Calculated properties

## La4Ru2Cl (0001) (space group R-3m)
r2SCAN+rVV10 results
surface energy: 0.40 J/m²

## CaBeSiO4 (space group Cc)
r²SCAN results
shear modulus: 71 GPa
Young's modulus: 174 GPa

## RuIr2O6 (space group P42/mnm)
r²SCAN results
energy of formation: -1.04 eV per atom

## Ru3Os6Ga3Al3GeSi8 (space group P-1)
GGA-PBEsol results
net moment: 0.00 μB per atom

## LaCo4Sn3Sb9 (space group R3), temperature: 300
r2SCAN+rVV10 results
lattice thermal conductivity in its best direction at 300 K by the Boltzmann equation in r2SCAN: 4.36 W/(m K)
mean lattice thermal conductivity with one isotope of each element at 300 K by the Boltzmann equation in r2SCAN: 4.09 W/(m K)
share of the heat-carrying phonons' scattering that is by four-phonon collisions at 300 K by the Boltzmann equation in r2SCAN: 8.0 %
free path beyond which half of the heat is carried at 300 K by the Boltzmann equation in r2SCAN: 61.0 nm
lattice thermal conductivity along a at 300 K by the Boltzmann equation in r2SCAN: 3.91 W/(m K)
lattice thermal conductivity along b at 300 K by the Boltzmann equation in r2SCAN: 3.91 W/(m K)

## Be4HfN4 (space group I4/m)
r²SCAN results
density: 6.38 g/cm³
energy above competing phases: 164 meV/atom
cohesive energy: 5.75 eV/atom

## LiCuGe2Te3 (space group Cm)
HSE results
remark: without LO-TO splitting
top optical phonon: 359 cm⁻¹

## YHfTaB6 (10-13) (space group P6mm)
r²SCAN results
surface energy: 2.62 J/m²

## Ba2CrOsO6 (space group Fm-3m), temperature: 300
Boltzmann equation in r2SCAN results
remark: without scattering by spins
mean lattice thermal conductivity in r2SCAN at 300 K: 10.2 W/(m K)
lattice thermal conductivity in its worst direction at 300 K by the Boltzmann equation in r2SCAN: 10.24 W/(m K)
ratio of the best direction's lattice thermal conductivity to the worst's at 300 K by the Boltzmann equation in r2SCAN: 1.00

## YZr6N8 (space group Fm-3m)
r²SCAN results
net moment: 0.00 μB per atom

## ZnBeIn4S8 (space group F-43m)
r2SCAN with the gap of HSE06, with independent particles results
highest principal long-wave refractive index: 2.50
energy of the single oscillator that stands for its dispersion: 6.3 eV

## 8H-silicon carbide (space group P63mc)
G0W0@r2SCAN results
complexity factor of the holes by G0W0: 1.8
hole mass by G0W0, in the lightest direction: 1.10 mₑ
hole mass by G0W0, in the heaviest direction: 1.42 mₑ
assured complexity factor of the holes by G0W0: 1.8
assured density-of-states mass of the holes by G0W0: 1.76 mₑ

## Ca7Si2Bi2 (space group R-3m)
r²SCAN results
density: 3.45 g/cm³
energy above competing phases: 42 meV/atom
cohesive energy: 3.35 eV/atom

## orthorhombic yttrium tungstate
r2SCAN+rVV10 results
energy of formation: -2.83 eV per atom
experimental value: formation enthalpy = -4740 kJ/mol

## Cu3Al2 (space group P-3m1)
r²SCAN results
ratio of the second-greatest to the greatest of the three principal plasma energies: 1
share of sunlight that a flat surface absorbs: 31 %
transmittance of daylight through a film 10 nm thick: 39 %
plasmonic quality −ε1/ε2 at 633 nm: 1.24
reflectance at 633 nm: 76 %
contrast of the reflectance between polarisations at 633 nm: 0 points

## MgAl7 (space group Fm-3m)
r²SCAN results
volume: 16.6 Å³ per atom

## Ba4Ti4(CN2)F22 (space group P-1)
r2SCANh results
calculated band gap: 3.60 eV

## Bi6SeO12 (space group R-3)
r²SCAN results
lattice thermal conductivity along a at 300 K by the Boltzmann equation in r2SCAN: 1.37 W/(m K)
lattice thermal conductivity along b at 300 K by the Boltzmann equation in r2SCAN: 1.37 W/(m K)
lattice thermal conductivity along c at 300 K by the Boltzmann equation in r2SCAN: 2.31 W/(m K)
free path beyond which half of the heat is carried at 300 K by the Boltzmann equation in r2SCAN: 12.7 nm
mean lattice thermal conductivity with one isotope of each element at 300 K by the Boltzmann equation in r2SCAN: 1.68 W/(m K)
share of the heat-carrying phonons' scattering that is by four-phonon collisions at 300 K by the Boltzmann equation in r2SCAN: 12.9 %

## Mg2Zn3Ti5O15 (space group R-3)
r2SCAN+U results
energy of formation: -2.90 eV per atom

## VIrSn (space group F-43m), temperature: 300, grain: 50
Boltzmann equation in PET-MAD, on a structure that the potential relaxed and DFT didn't results
share of the lattice thermal conductivity that is tunnelling between modes at 300 K by the Boltzmann equation in a learned potential: 0.87 %
share of the heat-carrying phonons' scattering that is by four-phonon collisions at 300 K by the Boltzmann equation in a learned potential: 11.8 %
free path beyond which half of the heat is carried at 300 K by the Boltzmann equation in a learned potential: 55.0 nm
lattice thermal conductivity along a at 300 K by the Boltzmann equation in a learned potential: 10.24 W/(m K)
lattice thermal conductivity along b at 300 K by the Boltzmann equation in a learned potential: 10.24 W/(m K)
lattice thermal conductivity along c at 300 K by the Boltzmann equation in a learned potential: 10.24 W/(m K)

## Mg2Si2C2O3 (space group P-3m1)
HSE results
calculated least direct gap: 3.19 eV

## Pd2B (space group Fm-3m)
r²SCAN results
volume: 12.6 Å³ per atom
experimental value: Pd2B (Pnnm): volume = 12.47 Å³/atom (diffraction)

## Pd6PH2 (space group P21/m)
r²SCAN results
net moment: 0.00 μB per atom

## MgNiF6 (space group R-3)
DD-r2SCANH results
calculated band gap: 6.39 eV

## InZr3Se4 (space group Pm-3m)
GGA-PBEsol results
shear modulus: 28 GPa
Young's modulus: 78 GPa

## ScSbS3 (space group Pnma)
r²SCAN results
shear modulus: 21 GPa
Young's modulus: 51 GPa

## CaLa2Si2S2 (space group R-3m)
linear response in r2SCAN results
electron-phonon coupling λ in r2SCAN: 0.47

## CaCeP2 (space group I41/amd), wavelength: 850, thickness: 1500, diameter: 20, bias: 2, gap: HSE06, bands: hse06
HSE06, with r2SCAN's spin-orbit correction results
calculated band gap in the photodiode: 0.93 eV

## CsBaSb (space group P63/mmc), temperature: 300
r²SCAN results
lattice thermal conductivity along c at 300 K by the Boltzmann equation in r2SCAN: 0.75 W/(m K)

## B6P (space group R-3m), temperature: 300, grain: 2, mass of: P, mass: 10.8
Boltzmann equation in the hybrid HSE06, with P's mass set to 10.8 results
mean lattice thermal conductivity in grains of 2 nm at 300 K by the Boltzmann equation in HSE06, with one element's mass changed: 3.06 W/(m K)

## Ba4InO (space group Cmcm)
optB86b-vdW results
energy of formation: -1.07 eV per atom

## AlGe2Si2As (space group P3m1)
HSE results
calculated band gap: 1.32 eV